DFT results

SevenNet-0 (machine-learned potential) gives In2GaAlO6 (R3, No. 146) a single-crystal elastic constant C44 of 61.64 GPa, a Poisson's ratio (Hill) of 0.328, an aggregate compressional wave velocity VP of 6.550 km s⁻¹, a vt (polycrystal) of 3.315 km s⁻¹ and a Debye temperature from elastic wave velocities of 493.5 K. MACE-MPA-0 (machine-learned potential) gives InGa2AlSb4 (R3m, No. 160) a single-crystal elastic constant C44 of 19.74 GPa, a Poisson's ratio (Hill) of 0.291, a calculated Vickers hardness (empirical relation) of 3.454 GPa, an aggregate compressional wave velocity VP of 3.905 km s⁻¹, a vt (polycrystal) of 2.120 km s⁻¹ and a Debye temperature from elastic wave velocities of 223.4 K. DFT-PBEsol predicts that Cu (Fm-3m) has a single-crystal elastic constant C44 of 91.48 GPa, a Poisson's ratio (Hill) of 0.342, an aggregate compressional wave velocity VP of 5.138 km s⁻¹, a vt (polycrystal) of 2.518 km s⁻¹ and a Debye temperature from elastic wave velocities of 373.6 K. Experiment gives Cu (Fm-3m) a C44 of 75.4 GPa (at room temperature, by averaging published measurements, on single crystals), a Poisson's ratio of 0.34 (polycrystal, 295 K), a longitudinal speed of sound of 5010 m/s (298 K, rolled), a transverse speed of sound of 2260 m/s (mean value) and a Debye temperature of 315 K (fcc, mean value). MACE-MPA-0 (machine-learned potential) predicts that RuNi2Cu (R3m, No. 160) has a single-crystal elastic constant C44 of 82.01 GPa, a Poisson's ratio (Hill) of 0.309, an aggregate compressional wave velocity VP of 5.798 km s⁻¹, a vt (polycrystal) of 3.048 km s⁻¹ and a Debye temperature from elastic wave velocities of 442.1 K. PET-OMAD-S (machine-learned potential) gives CuAu-ordered Ga0.5In0.5P a single-crystal elastic constant C44 of 45.26 GPa, a Poisson's ratio (Hill) of 0.290, a calculated Vickers hardness (empirical relation) of 5.215 GPa, an aggregate compressional wave velocity VP of 5.087 km s⁻¹, a vt (polycrystal) of 2.766 km s⁻¹ and a Debye temperature from elastic wave velocities of 324.6 K. DFT (LDA) predicts that rock-salt ScSe (Fm-3m) has a single-crystal elastic constant C44 of 27.31 GPa. PET-OMat-S (machine-learned potential) gives MnFe4Pd2Ni3 (P4mm, No. 99) a single-crystal elastic constant C44 of 109.2 GPa, a Poisson's ratio (Hill) of 0.303, an aggregate compressional wave velocity VP of 5.593 km s⁻¹, a vt (polycrystal) of 2.973 km s⁻¹ and a Debye temperature from elastic wave velocities of 428.0 K. DFT-PBEsol predicts that PdSe (Fm-3m, No. 225) has a single-crystal elastic constant C44 of 5.83 GPa and a Poisson's ratio (Hill) of 0.411.